DFT results

With HSE06+D3, we obtain for TaW12ReS28 (Pm) a computed band gap of 1.54 eV.
With r²SCAN, without spin-orbit coupling, at 300 K, we obtain for rhombohedral SnZr2PbSe6 (R-3, #148) a density-of-states mass of the electrons of 4.60 mₑ and a density-of-states mass of the holes of 3.31 mₑ.
Calculations on wollastonite (CaSiO3) (P-1, #2) with DFT-HSE06 yield a computed least direct gap of 6.83 eV.
With RPBE, we obtain for hexagonal Ni5O4S (P6_3/mmc, #194) (compare: mixture) a band gap in RPBE of 0.54 eV.
With r²SCAN+rVV10, we obtain for a (10-11) slab of rhombohedral Bi2Sb2Te (R-3m, #166) a surface energy of 0.34 J/m2.
Calculations on a (001) slab of tetragonal Sn2PbPo3 (I4/mmm, #139) with r²SCAN+rVV10 yield a surface energy of 0.33 J/m2.
With r²SCAN, averaged at 300 K, over all directions, we obtain for tetragonal HfMg4N4 (I-4, #82) a mean hole mass of 5.93 mₑ.
Calculations on orthorhombic VNbO5 (Pnma, #62) (gap: HSE06, wavelength: 193, period: 100, width: 30, height: 150) with Meep, on r²SCAN with the gap of HSE06 yield a wire-grid extinction ratio at 193 nm of 18.5 dB and a wire-grid transmittance at 193 nm of 27 %.
With r²SCAN, with independent particles, we obtain for tetragonal Al11Co13 (P4/mmm, #123) a film's extinction coefficient k at 248 nm of 1.70 and a film's refractive index n at 248 nm of 2.67.
Calculations on orthorhombic InNb6Si (Pmna, #53) with DFT-r2SCAN yield a shear modulus of 56 GPa and a Young's modulus of 151 GPa.
Calculations on tetragonal In2AuLa3Se8 (I-42d, #122) with DFT-r2SCAN yield a density of 6.19 g/cm³, an energy above competing phases of 66 meV/atom and a cohesive energy of 4.33 eV/atom.
With DFT-r2SCAN, we obtain for a (112) slab of orthorhombic FeYB2 (Pnma, #62) a surface energy of 1.94 J/m2.
With DFT-r2SCAN, we obtain for Hf2Nb9Tc (Pmm2) a phonon-limited resistivity at 300 K along the best direction in r2SCAN of 32.28 μΩ cm, a ratio of the highest to the lowest resistivity by direction in r2SCAN of 2.57, a phonon-limited resistivity at 77 K by Ziman's formula in r2SCAN of 8.59 μΩ cm, a rise of the phonon-limited resistivity with temperature at 300 K in r2SCAN of 0.354 % per K, a Drude lifetime of the electrons at 300 K in r2SCAN of 3.6 fs and a plasma energy in r2SCAN of 5.30 eV.
Experimentally, MoO3 (orthorhombic alpha-MoO3, Pnma) has a smallest direct gap of 3.2 eV (nanostructure, diffuse reflectance spectroscopy). With DFT-HSE06, we obtain for MoO3 (Cm) a computed least direct gap of 3.83 eV.
Calculations on monoclinic NiTl2GeO6 (P2_1/c, #14) with r²SCAN+U yield a volume of 11.1 Å³/atom.
Calculations on Zr4MoSi3 (I4/mcm) with DFT-PBEsol yield a net magnetic moment of 0.00 μB/atom.
With DFT-r2SCAN, we obtain for the (100) surface of PbO (Ibam) a surface energy of 0.05 J/m2.
With r²SCAN+rVV10, we obtain for a (13-41) slab of rhombohedral SnCsH3 (R3m, #160) (remark: perhaps lowered by a distortion) a surface energy of 0.18 J/m2.
Calculations on orthorhombic Li2SiO3 (Cmc2_1, #36) (temperature: 300) with DFT-r2SCAN yield a lattice thermal conductivity along c at 300 K by the Boltzmann equation in r2SCAN of 15.86 W/(m K).
With DFT-r2SCAN, we obtain for tetragonal Ir3Rh2Fe3 (P4/mmm, #123) a bulk modulus of 256 GPa.
Calculations on rhombohedral Ti5Li2N6 (R-3m, #166) with DFT-PBEsol yield a density of 4.77 g/cm³, an energy above competing phases of 22 meV/atom and a states at Fermi level of 0.36 per eV per atom.
Calculations on trigonal MgSb2I2 (P-3m1, #164) with r²SCAN+rVV10 yield a formation energy of -0.70 eV/atom.
With DD-r²SCANH with spin-orbit coupling, we obtain for Tl2Zn3S4 (Ibam) a computed band gap of 2.39 eV.
Calculations on orthorhombic NO2SbF6 (Cmmm, #65) with rev-vdW-DF2 yield a net magnetic moment of 0.00 μB/atom.